Simulation summary

Experimentally, GaP (P63mc) has a band gap of 2.19 eV (nanostructure, film, 10 K, photoluminescence excitation). According to GW (G0W0 from PBEsol), wurtzite GaP (P63mc) (+1.5% biaxial strain in the (0001) plane, other dimensions held) has a theoretical smallest direct gap of 1.744 eV.